{"compound": "Cr2MoO9", "space_group": "No. 65", "method": "DFT-PBE", "formation energy [eV per atom]": -1.46}
{"compound": "Mg3CdZn2O6", "space_group": "No. 8", "method": "DFT-PBE", "a-axis lattice constant [Å]": 12.16, "b [Å]": 3.346, "unit-cell edge length c [Å]": 7.903, "density ρ [g cm⁻³]": 4.390, "average nearest-neighbour interatomic distance [Å]": 2.009, "conventional-cell β [°]": 104.1}
{"compound": "Ba2ZrTiO6", "space_group": "No. 123", "method": "r2SCAN+D3(BJ)-ATM", "cell volume per atom [Å³/atom]": 13.7}
{"compound": "ordered Ga0.5Al0.5P", "space_group": "No. 115", "method": "PET-OMAD-S (machine-learned potential)", "cell volume per atom [Å³/atom]": 20.3}
{"compound": "Sn2Ge2SeTe3", "space_group": "Cm", "system": "-3% uniaxial strain along [001]", "method": "DFT-PBE", "calculated smallest valence-to-conduction band gap at the same k-point [eV]": 0.319}
{"compound": "ordered PtGe0.5Si0.5", "space_group": "No. 26", "system": "+2% isotropic strain within the (001) plane", "method": "DFT-PBE", "a-axis lattice constant [Å]": 3.770, "b [Å]": 6.212, "unit-cell edge length c [Å]": 5.631, "density ρ [g cm⁻³]": 12.36, "average nearest-neighbour interatomic distance [Å]": 2.458, "smallest first-neighbour distance of platinum [Å]": 2.405}
{"compound": "Pb3Sn3STe5", "space_group": "Pmmm", "system": "+0.75% uniaxial strain along [001]", "method": "PET-OMAD-S (machine-learned potential)", "strain-induced change in total energy [meV per atom]": 0.192, "σ (uniaxial, tension positive) [GPa]": 0.257}
{"compound": "Al3PAs2", "space_group": "No. 156", "system": "-1.2% isotropic strain within the (0001) plane", "method": "DFT-PBEsol", "lowest q = 0 optical phonon frequency ν_opt (minus sign if imaginary) [1/cm]": 63.44, "mean high-frequency relative permittivity": 9.062}
{"compound": "NaCl-type gadolinium monobismuthide", "system": "-1.6% isotropic strain within the (111) plane", "method": "DFT (LDA)", "remark": "doubtful", "DOS near EF (about ±0.2 eV) [states/eV per atom]": 0.163, "electron spin polarization in an energy window around EF [%]": 14.94}
{"compound": "calcium trisulfide", "space_group": "No. 25", "method": "optB86b-vdW", "mean Fermi velocity ⟨vF⟩ [10⁵ m/s]": 13.08}
{"compound": "chromium thiobromide", "space_group": "No. 59", "system": "ferromagnetic", "expt.": "CrSBr (FeOCl-type layered, Pmmn): band gap 1.54 eV (scanning tunnelling spectroscopy)", "method": "PBE0", "calculated bandgap [eV]": 2.50}
{"compound": "W2TeO9", "space_group": "Cmmm", "method": "DFT-PBE", "cell volume per atom [Å³/atom]": 14.0}
{"compound": "Pb2ZrSnO6", "space_group": "R3m", "system": "at 5 GPa", "method": "HSE06@PBE", "calculated bandgap [eV]": 4.06}
{"compound": "ordered W0.5Mo0.5O3", "space_group": "No. 4", "system": "+3% axial strain along [010] at fixed cross-section", "method": "DFT-PBE", "strain-induced change in total energy [meV per atom]": 3.884, "σ (uniaxial, tension positive) [GPa]": 3.168}
{"compound": "Cd4HfSnO8", "space_group": "No. 10", "method": "AM05", "calculated bandgap [eV]": 0.78}
{"compound": "NbOSe", "space_group": "No. 65", "method": "DFT-r2SCAN", "DOS near EF (about ±0.2 eV) [states/eV per atom]": 0.484}
{"compound": "HfZrTiO6", "space_group": "No. 156", "method": "DFT-PBEsol", "calculated smallest valence-to-conduction band gap at the same k-point [eV]": 1.942}
{"compound": "Ca3PF3", "space_group": "No. 221", "method": "SevenNet-0 (machine-learned potential)", "Hill shear modulus [GPa]": 31.29, "E_VRH [GPa]": 79.25, "C11 [GPa]": 114.0, "C12 [GPa]": 27.83, "C44 [GPa]": 25.20, "Poisson's ratio (Voigt–Reuss–Hill average)": 0.267}
{"compound": "zinc blende Si0.5Ge0.5", "method": "AM05", "remark": "doubtful: it includes the strain energy of another functional's geometry", "energy relative to the Cm phase [meV per atom]": 4.26}
{"compound": "VTa2NbC4", "space_group": "No. 25", "method": "PET-OMAD-S (machine-learned potential)", "formation energy [eV per atom]": -0.60}
{"compound": "ZnPb3O4", "space_group": "No. 99", "system": "+1% uniaxial strain parallel to [100]", "method": "PET-OMAD-S+D3(BJ) (machine-learned potential)", "cell volume per atom [Å³/atom]": 16.8}
{"compound": "ordered MoS0.5Se1.5", "space_group": "No. 187", "system": "-1% isotropic strain within the (0001) plane", "method": "PBE+D3(BJ)", "calculated bandgap [eV]": 0.42}
{"compound": "HfSO4", "system": "sheet", "method": "revPBE", "IP [eV]": 4.81}
{"compound": "FePt2Ni5", "space_group": "No. 123", "system": "+0.75% isotropic strain within the (001) plane", "method": "DFT (LDA)", "DOS near EF (about ±0.2 eV) [states/eV per atom]": 1.340, "electron spin polarization in an energy window around EF [%]": -52.33, "largest atomic spin magnetic moment [μB]": 2.882}